Q: What does BLYP give for WMoSe4 (Pmmn)?
A: The calculated Eg^dir is 1.096 eV.
When WMoSe4 (alloy, P63/mmc) is measured, the smallest direct gap is 1.6 eV (80 K, reflectance).

Q: What does PBE give for the (112̄0) rhombohedral As₃Cd₄Rb surface (R3̄m, no. 166) (film thickness 8.9 Å)?
A: The calculated Eg^dir is 0.251 eV.

Task: estimate the HSE06@PBE result for the (110) orthorhombic AsGa₃P₂ surface (Cmc2₁, no. 36) (film thickness 11.4 Å).
Answer: calculated Eg^dir 2.415 eV

Q: What does HSE06@PBE give for a sheet of alpha-SnSe (Pnma) (2 layers)?
A: The calculated Eg^dir is 1.488 eV.
As measured, bulk SnSe (orthorhombic, Pnma) has a smallest direct gap of 1.2 eV (300 K).

Q: What does AM05 give for Zn5SSe2Te2 (R3m)?
A: The calculated Eg^dir is 0.615 eV.

Q: What does optB88-vdW give for the (11-20) surface of SnSiGe2 (R3m) (8.2 Å film, hydrogen-capped)?
A: The calculated Eg^dir is 1.253 eV.

Task: estimate the HSE03 result for wurtzite AlAs (P6₃mc, no. 186).
Answer: calculated Eg^dir 2.252 eV
In experiments on AlAs (F-43m), the smallest direct gap is 3.0 eV (298 K).

Task: estimate the LAK result for the (110) surface of MgO (Fm-3m) (4.5 Å film).
Answer: calculated Eg^dir 1.682 eV
In the lab, bulk MgO (magnesia, Fm-3m) shows a band gap of 7.8 eV.

Task: estimate the PBEsol result for the (101) tetragonal Ba₃In₂O₆ surface (I4/mmm, no. 139) (film thickness 4.1 Å).
Answer: calculated Eg^dir 1.304 eV

Q: What does HSE06 give for monoclinic Bi₂Sb₂Se₃Te₃ (Cm, no. 8)?
A: The calculated Eg^dir is 0.422 eV.

Task: estimate the HSE06@PBE result for a (110)-oriented film of INa (thickness ≈ 11 Å, Ag substituted for the outermost Na).
Answer: calculated Eg^dir 2.818 eV

Task: estimate the HSE03 result for the (010) monoclinic GeN₄SiSn surface (P2₁/m, no. 11) (film thickness 4.7 Å).
Answer: calculated Eg^dir 0.768 eV